Computed values

Ga4Al3Sb7 (R3), neutral Sb vacancy (next to 3 Al and 1 Ga), 28-atom cell by DFT-HSE06 => computed largest gap near E$_F$ 0.828 eV, computed gap between the highest occupied and lowest unoccupied levels 0.000 eV
delafossite cuprous aluminate (R-3m), substitutional Rh on the Al site (Rh$_{Al}$), 1 of 7 replaced by DFT (LDA) => computed largest gap near E$_F$ 1.860 eV, computed gap between the highest occupied and lowest unoccupied levels 1.860 eV
RbGaF3 (P1) by DFT-r2SCAN => computed largest gap near E$_F$ 5.293 eV, computed gap between the highest occupied and lowest unoccupied levels 5.293 eV
ordered Cd$_{0.125}$Zn$_{0.875}$O (P3m1), neutral missing O atom (v$_{O}$) (site 5 of 8), supercell of 64 atoms by DFT-HSE06 => computed largest gap near E$_F$ 1.653 eV, computed gap between the highest occupied and lowest unoccupied levels 1.653 eV
Fe$_2$Ge$_3$ (P-4c2) by HSEsol => computed largest gap near E$_F$ 0.604 eV, computed gap between the highest occupied and lowest unoccupied levels 0.604 eV
K$_2$P$_3$ (Fmmm), neutral missing P atom (v$_{P}$) (4-fold site), supercell of 30 atoms by DFT-r2SCAN (remark: doubtful) => computed largest gap near E$_F$ 0.416 eV
mcbirneyite (copper(II) orthovanadate) by HISS => computed largest gap near E$_F$ 3.686 eV, computed gap between the highest occupied and lowest unoccupied levels 3.686 eV, largest local magnetic moment (spin contribution) 0.797 μB; vs lab value: band gap 2.18 eV (powder, diffuse reflectance)
strontium orthostannate (Sr$_2$SnO$_4$) (Cmce), substitutional Na on the Sr site (Na$_{Sr}$), 1 of 8 replaced by HISS => computed largest gap near E$_F$ 3.589 eV, computed gap between the highest occupied and lowest unoccupied levels 1.677 eV, total spin moment per cell 1 μB, largest local magnetic moment (spin contribution) 0.818 μB; vs lab value: undoped Sr2SnO4 (Cmce): optical gap 4.6 eV (roughly, at an unstated temperature, by optical absorption)
Sn6SiO8 (I-4m2), Ti substituting for Sn, 1 in 12 by DFT-r2SCAN (remark: doubtful: the moment doesn't fit the electron count, so bands are partly filled on this k-mesh) => computed largest gap near E$_F$ 0.523 eV, computed gap between the highest occupied and lowest unoccupied levels 0.000 eV
WMoS$_2$Se$_2$, substitutional As on the S site (As$_{S}$) (next to 2 Mo and 1 W) in a sheet, 1 of 12 replaced by DFT-HSE06 => computed largest gap near E$_F$ 1.945 eV, computed gap between the highest occupied and lowest unoccupied levels 0.000 eV
ScCr$_2$AlO$_6$ (R3), neutral interstitial Li (Li$_{i}$), supercell of 40 atoms by PBE0 (remark: doubtful) => computed largest gap near E$_F$ 1.750 eV
TlAlI$_4$ (P2$_1$/c) by GW (G₀W₀@PBE) => computed largest gap near E$_F$ 5.124 eV, computed gap between the highest occupied and lowest unoccupied levels 5.124 eV